{"formula": "tetragonal potassium tetrachloropalladate(II)", "sg": "P4/mmm", "case": "neutral potassium-site vacancy, 28-atom cell, from the pure elements", "xc": "DFT-PBEsol", "defect formation enthalpy ΔH_f [eV]": 4.49}
{"formula": "tetragonal MgMnGe", "sg": "P4/nmm", "lab value": "a = 3.949 Å (powder, neutron diffraction at low temperature)", "xc": "DFT-PBEsol", "lattice parameter a [angstrom]": 3.828, "lattice parameter c [angstrom]": 6.442, "ρ [g/cm³]": 5.344, "average nearest-neighbor distance ⟨d_NN⟩ [angstrom]": 2.556, "shortest interatomic distance [angstrom]": 2.446}
{"formula": "orthorhombic Ga₂AlNAs₂(100) surface", "sg": "Imm2", "case": "7.4 Å film", "xc": "DFT-PBE", "electron work function [eV]": 4.62}
{"formula": "monoclinic ordered Ga₀.₇₅Al₀.₂₅N(010) surface", "sg": "Cm", "case": "7.9 Å film", "lab value": "Ga0.75Al0.25N (alloy, P63mc): band gap = 3.95 eV (film, 106 nm, 300 K, spectroscopic ellipsometry)", "xc": "DFT-PBEsol", "calculated lowest direct bandgap [eV]": 1.944}
{"formula": "theta-TaN", "sg": "P-6m2", "case": "(11-20) surface, 10.2 Å film", "xc": "DFT-r2SCAN", "surface energy [J/m²]": 3.45}
{"formula": "cubic PrPt₄In", "sg": "F4̄3m", "case": "lead-for-indium substitution, 1 in 4", "xc": "DFT-PBEsol", "substitution energy [eV]": 0.60}
{"formula": "Ba2ZrTiO6", "sg": "Fm-3m", "case": "neutral Ba vacancy, 30-atom cell", "xc": "SCAN", "net spin magnetic moment per cell [Bohr magnetons]": 2, "largest single-site spin moment (m_max) [Bohr magnetons]": 0.138}
{"formula": "hexagonal gallium(II) sulfide", "sg": "P6₃mc", "case": "sheet, 3 layers", "xc": "r²SCAN+D3(BJ)", "conduction-band effective mass [m_0]": 0.49}
{"formula": "tantalum disulfide", "case": "sheet", "xc": "DFT (LDA)", "remark": "doubtful", "D(E) averaged from about 0.4 eV below to about 0.4 eV above E_F [states/eV per atom]": 0.605}
{"formula": "D019 WIr3", "sg": "P63/mmc", "case": "(0001) surface, 11.0 Å film", "xc": "DFT-r2SCAN", "average nearest-neighbor distance ⟨d_NN⟩ [angstrom]": 2.645, "geometric slab thickness excluding atomic radii [angstrom]": 8.737, "shortest interatomic distance [angstrom]": 2.607}
{"formula": "CdZnSn2O6", "sg": "R3", "case": "neutral Sn vacancy (site 2 of 2), 40-atom cell, from the pure elements", "xc": "SevenNet-l3i5 (machine-learned potential)", "defect formation enthalpy ΔH_f [eV]": 9.25}
{"formula": "monoclinic Nb₅C₂N₃", "sg": "Cm", "case": "neutral native carbon interstitial, 30-atom cell", "xc": "DFT-PBE", "D(E) averaged from about 0.4 eV below to about 0.4 eV above E_F [states/eV per atom]": 0.292}
{"formula": "rock-salt silver chloride(001) surface", "case": "13.6 Å film", "xc": "PW91", "remark": "doubtful: it includes the strain energy of another functional's geometry", "surface energy [J/m²]": 0.11}
{"formula": "3R-MoSe2", "sg": "R3m", "lab value": "MoSe2 (phase not stated): hole mass = 0.67 m_e (monolayer, spin-resolved, lighter of two spin-split valence bands)", "xc": "PBE+D3(BJ)", "hole effective mass (harmonic mean over directions) [m_0]": 0.885}
{"formula": "galena (PbS)", "sg": "Fm-3m", "case": "Au substituting for Pb, 25% Au", "lab value": "PbS (Fm-3m): band gap = 0.29 eV (at 4.2 K, by infrared absorption spectroscopy, on a natural sample)", "xc": "DFT-PBE", "calculated widest DOS gap near the Fermi level E_F [eV]": 0.202, "calculated energy gap between occupied and unoccupied states [eV]": 0.000}
{"formula": "InAlGaSe₂S", "case": "sheet", "xc": "PBE+D3(BJ)", "remark": "doubtful: it includes the strain energy of another functional's geometry", "mixing enthalpy ΔH_mix with respect to InGa₂Se₂S and InAl₂Se₂S in the same 2D structure [meV atom⁻¹]": -10.93}
{"formula": "orthorhombic LiSbF₂Br₂(100) surface", "sg": "Pmn2₁", "case": "5.9 Å film", "xc": "DFT (LDA)", "remark": "doubtful: it includes the strain energy of another functional's geometry", "surface energy [J/m²]": 0.31}
{"formula": "tetragonal LuSiGeNbO₈", "sg": "I4̄m2", "xc": "DFT-r2SCAN", "formation enthalpy [eV atom⁻¹]": -2.85}
{"formula": "rhombohedral ordered Mg₀.₅Zn₀.₅Sn₀.₅Ge₀.₅O₃", "sg": "R3", "xc": "HSE06@PBE", "calculated band gap E_g [eV]": 4.22}
{"formula": "spinel magnesium indium oxide", "sg": "Fd3̄m", "xc": "AM05", "conduction-band effective mass [m_0]": 0.24}
{"formula": "rhombohedral LaYAl₂O₆", "sg": "R32", "xc": "PBE0", "calculated band gap E_g [eV]": 6.97}
{"formula": "hexagonal MgCo₂(101̄0) surface", "sg": "P6₃/mmc", "case": "4.1 Å film", "xc": "DFT-PBEsol", "average nearest-neighbor distance ⟨d_NN⟩ [angstrom]": 2.411, "geometric slab thickness excluding atomic radii [angstrom]": 2.854, "shortest interatomic distance [angstrom]": 2.207}
{"formula": "rhombohedral thallium arsenic selenide", "sg": "R3m", "case": "titanium-for-thallium substitution, 1 in 12", "xc": "DFT-r2SCAN", "net spin magnetic moment per cell [Bohr magnetons]": 1, "largest single-site spin moment (m_max) [Bohr magnetons]": 0.630}
{"formula": "monoclinic InGaAlBSb₄(010) surface", "sg": "Cm", "case": "4.3 Å film", "xc": "DFT (LDA)", "electron affinity χ [eV]": 4.14}